Computed values

Within GFN1-xTB (tight binding), SnSi4C5 (R3m) is found to have a hole effective mass (harmonic mean over directions) of 1.161 m0. Within PBEsol, PbSi2C3 (P3m1) is found to have a lowest optical phonon frequency at Γ (imaginary shown as negative) of 103.8 cm^-1. In2GaAl3N6 (Cm, #8) was studied in PBE, where its atomic volume equals 12.5 Å³/atom. Within PBE, Bi2Al4O9 (Pbam, #55) (uniaxial [010] strain of -1%) is found to have an a of 7.830 Å, a lattice constant b of 8.159 Å, a cell length c of 5.777 Å, a density of 6.027 g/cc, a mean NN distance of 1.871 Å and a minimum first-shell coordination distance d_min of Bi of 2.176 Å. In experiments on Bi2Al4O9 (Pbam), a = 7.712, b = 8.112, c = 5.708 Å (diffraction, on the paper's own axes). In experiments on unstrained Bi2Al4O9 (Pbam), the density is 6.12 g/cm³. Hf2ZrTiO8 (Cm, #8) was studied in PBEsol, where its a equals 11.03 Å, its lattice constant b equals 3.938 Å, its cell length c equals 7.847 Å, its density equals 6.504 g/cc, its mean NN distance equals 1.999 Å and its β (conventional cell) equals 110.9 °. Within PBEsol, MgCd3Mn4O8 (P3m1, #156) (remark: not the ground state; doubtful) is found to have a density of states within about 0.4 eV of the Fermi energy of 0.174 states/eV per atom and a spin polarisation near the Fermi level of 69.12 %. ZrTiO4 (zirconium titanate) (P-4m2, #115) (pressure: 6 GPa) was studied in rigid-ion Morse (force field), where its atomic volume equals 10.7 Å³/atom. ZrMoCl4 (P2/m, #10) was studied in MACE-MPA-0 (machine-learned potential) (remark: doubtful: it includes the strain energy of another functional's geometry), where its formation energy per atom equals -1.12 eV atom⁻¹. Ti2PdCu (Pmm2, #25) was studied in PBEsol, where its density equals 7.637 g/cc, its mean NN distance equals 2.665 Å, its a equals 2.703 Å, its lattice constant b equals 4.480 Å, its cell length c equals 4.770 Å and its mean bond length between the Cu site and its 12 nearest neighbours equals 2.727 Å. NbVGa6 (C2/m) was studied in MACE-MPA-0 (machine-learned potential), where its lowest optical phonon frequency at Γ (imaginary shown as negative) equals 85.23 cm^-1. SiSn (P63mc, #186) was studied in GFN1-xTB (tight binding), where its relative total energy (P2/c phase taken as zero) equals 438.4 meV per atom. CoNiCu2 (P3m1, #156) (-2.4% biaxial (0001) strain at constant perpendicular cell length) was studied in EAM (force field), where its strain energy equals 16.58 meV per atom and its ⟨σ_∥⟩ (tension positive) equals -10.31 GPa. Within PBEsol, Pt2Ir2GeSi3 (Pm, #6) (constrained to the Pt2Ni2GeSi3 lattice) is found to have a mean NN distance of 2.377 Å and a mean bond length between the Ir site and its 10 nearest neighbours of 2.595 Å. LaTaO4 (lanthanum tantalate) (Cmc21, #36) ((001)-plane biaxial strain: -3.6%) was studied in PBE, where its calculated band gap equals 3.69 eV. Within PBE, CdZn3S4 (P3m1, #156) is found to have a C33 of 113.8 GPa and a C44 of 19.98 GPa. Li2NbSe2 (P-4m2, #115) (ordered, space group P-4m2, 67% unlike pairs) was studied in rev-vdW-DF2, where its density of states within about 0.4 eV of the Fermi energy equals 0.916 states/eV per atom.